DFT results

| Compound | Symmetry | System | Theory | Remark | Result | measured |
|---|---|---|---|---|---|---|
| ordered Mg$_{0.5}$Zn$_{0.5}$O | I4$_{1}$/amd | - | DFT-r2SCAN | - | volume 9.5 Å³/atom | - |
| K$_{2}$Ta$_{2}$SeS$_{3}$ | P3m1 | - | DFT-r2SCAN | - | mean electron mass 0.77 m_e | - |
| CaIn4Bi2 | C2/m | - | DFT (LDA) | - | energy of formation -0.24 eV/atom | - |
| Ni4Au | R-3m | at 8 GPa | DFT (LDA) | - | net moment 0.44 μB/atom | - |
| VPdNi2Ge2 | P4mm | at 10 GPa | PET-OMAD-S (machine-learned potential) | - | volume 12.5 Å³/atom | - |
| Pb$_{4}$CoCuAg$_{2}$N$_{2}$ | I4/mmm | - | DFT-PBEsol | - | calculated band gap 0.00 eV | - |
| ordered Sn$_{0.5}$Ge$_{0.5}$ | P-6m2 | uniaxial strain ∥ [0001]: +1.5% | r²SCAN+SOC | - | density of states within about 0.2 eV of the Fermi level 0.031 states/eV per atom; energy relative to the unstrained cell 2.331 meV/atom; uniaxial stress, positive in tension 1.718 GPa | - |
| NO2 | Im-3 | at 3 GPa | HSE06+D3 | - | lowest optical phonon at the zone centre (negative if imaginary) 76.89 cm⁻¹ | - |
| TaInS2 | P-6m2 | +2.4% uniaxial strain along [0001], other dimensions held | PET-OMAD-S (machine-learned potential) | - | energy relative to the unstrained cell 4.332 meV/atom; uniaxial stress, positive in tension 2.595 GPa | - |
| MoPt2-type CrNi2 | Immm | - | DFT-PBEsol | - | lowest optical phonon at the zone centre (negative if imaginary) 192.9 cm⁻¹ | - |
| zinc cyanamide | R-3m | - | DFT-PBEsol | - | volume 10.5 Å³/atom | ZnCN2 (I-42d): volume 13.16 Å³/atom (293 K, diffraction) |
| AlB$_{4}$N$_{5}$ | R3m | - | GFN1-xTB (tight binding) | - | hole mass (harmonic mean over directions) 2.795 m_e | - |
| Al2TeSe4 | I4/m | - | MS2 | doubtful: it includes the strain energy of another functional's geometry | energy of formation -0.69 eV/atom | - |
| MoAl | Fd-3m | - | EAM (force field) | - | volume 17.1 Å³/atom | - |
| TiZr$_{2}$N | Immm | in the HfZr$_{2}$N lattice | DFT-r2SCAN | without LO-TO splitting | top optical phonon 540 cm-1 | - |
| TiTaMoRu | P4mm | - | DFT-r2SCAN | - | resistivity from phonons at 300 K (in the basal plane) 12.19 μΩ cm; resistivity from phonons at 300 K (along c) 16.52 μΩ cm; electron-phonon coupling constant λ 0.459; electrons' mean free path at 300 K 8.322 nm | - |